{"formula": "Zr2ZnIn", "case": "(100) thin film, film thickness ca. 11 Å, Miller indices {110} in the underlying tetragonal lattice, Sn substitution at the outermost In positions", "xc": "DFT (PBEsol)", "D(E) averaged from about 0.2 eV below to about 0.2 eV above EF [states/eV per atom]": 0.912}
{"formula": "TiPd2In", "sg": "#194", "case": "(11-20) face, thickness t = 8.7 Å", "xc": "DFT (r2SCAN)", "work function [eV]": 4.17}
{"formula": "ordered Cd0.4Zn0.6Se", "sg": "#160", "case": "(11-20) face, thickness t = 4.1 Å", "xc": "hybrid DFT (HSE06)", "surface energy [J m⁻²]": 0.24}
{"formula": "L12 VPd3", "case": "Lu-for-vanadium substitution, 1 in every 8 substituted", "xc": "DFT (r2SCAN)", "remark": "doubtful", "substitutional energy [eV]": -2.51}
{"formula": "Sn3PtS7Te", "sg": "R3m", "xc": "SevenNet-0 (machine-learned potential)", "atomic volume [Å³ per atom]": 24.6}
{"formula": "BaBiS2F", "sg": "#129", "case": "(100) face, thickness t = 8.4 Å", "xc": "vdW-DF3-opt1", "remark": "doubtful: it includes the strain energy of another functional's geometry", "surface energy [J m⁻²]": 0.50}
{"formula": "TaWV2S8", "sg": "P3m1", "case": "neutral W-on-V antisite (site 2 of 2), 36-atom cell, from the pure elements", "xc": "rev-vdW-DF2", "E_form [eV]": 0.32}
{"formula": "Co2Pt3Ni", "sg": "#123", "xc": "DFT-LDA", "D(E) averaged from about 0.4 eV below to about 0.4 eV above EF [states/eV per atom]": 1.341, "DOS spin polarization near EF [%]": -35.27, "largest local magnetic moment (spin contribution) [μ_B]": 1.798}
{"formula": "BaSrLa2Ni2O8", "sg": "#38", "xc": "r2SCAN-L", "remark": "doubtful: it includes the strain energy of another functional's geometry", "energy relative to the composition-weighted average of SrLaNiO4 and BaLaNiO4 in their Cmcm forms [meV per atom]": 3.195}
{"formula": "Ta5TiC5Si", "sg": "#8", "case": "neutral H interstitial defect, supercell size: 36 atoms", "xc": "r2SCAN+SOC", "D(E) averaged from about 0.4 eV below to about 0.4 eV above EF [states/eV per atom]": 0.311}
{"formula": "V9W", "sg": "P21/m", "case": "(100) surface, 14.0 Å film", "xc": "DFT (PBEsol)", "work function [eV]": 3.98}
{"formula": "ZrCu7Al5", "sg": "#5", "case": "neutral missing Al atom (next to 6 Al, 7 Cu and 1 Zr), vs. pure elements, 26 atoms/cell", "xc": "PET-OMAD-S (machine-learned potential)", "E_form [eV]": 2.02}
{"formula": "Bi2Ge2O7", "sg": "#12", "xc": "DFT (PBEsol)", "E_f [eV per atom]": -1.56}
{"formula": "TiCoGe", "sg": "#157", "case": "Bi-for-Co substitution, 1 in every 9 substituted", "xc": "PET-OMat-S (machine-learned potential)", "substitutional energy [eV]": 3.38}
{"formula": "ordered Ta0.5Nb0.5Ru3", "sg": "#139", "case": "Pb-for-Ta substitution, 1 in every 4 substituted", "xc": "DFT (PBEsol)", "remark": "doubtful: it relaxed to a cell whose proportions differ from the given one's by over 8%", "D(E) averaged from about 0.4 eV below to about 0.4 eV above EF [states/eV per atom]": 1.123}
{"formula": "LaPdIn4Ga2", "sg": "#123", "case": "neutral C interstitial defect, supercell size: 32 atoms", "xc": "r2SCAN+D3(BJ)", "D(E) averaged from about 0.4 eV below to about 0.4 eV above EF [states/eV per atom]": 0.310}
{"formula": "YGaAl2", "sg": "#123", "xc": "vdW-DF2", "D(E) averaged from about 0.4 eV below to about 0.4 eV above EF [states/eV per atom]": 0.348}
{"formula": "Sr5MgZn2", "sg": "#69", "case": "neutral missing Mg atom, supercell size: 32 atoms", "xc": "DFT (PBEsol)", "D(E) averaged from about 0.4 eV below to about 0.4 eV above EF [states/eV per atom]": 1.109}
{"formula": "CaPt4Al6", "sg": "P-6m2", "xc": "DFT (PBEsol)", "D(E) averaged from about 0.4 eV below to about 0.4 eV above EF [states/eV per atom]": 0.385}
{"formula": "GaAlPSb", "sg": "#8", "case": "(010) face, thickness t = 10.2 Å", "xc": "r2SCAN+rVV10", "conduction band minimum below the vacuum level [eV]": 3.92}
{"formula": "Y2LuScO6", "sg": "P-6m2", "xc": "r2SCAN+D3(BJ)-ATM", "atomic volume [Å³ per atom]": 14.0}
{"formula": "CaSb", "sg": "#194", "case": "(10-10) face, thickness t = 12.3 Å", "xc": "revTPSS", "remark": "doubtful: the cells may differ in a second way, such as a distortion that only some of them made, so their differences needn't come from the stated change", "work function [eV]": 3.02}
{"formula": "LaRh4Ge2", "sg": "#136", "xc": "DFT (r2SCAN)", "cell length a [Å]": 7.793, "lattice parameter c [Å]": 3.873}
{"formula": "chalcopyrite magnesium silicon arsenide", "experimental value": "band gap 1.83 eV", "xc": "N12-SX", "computed largest spacing between adjacent energy levels near the Fermi level [eV]": 1.924, "computed gap between the highest occupied and lowest unoccupied levels [eV]": 1.924}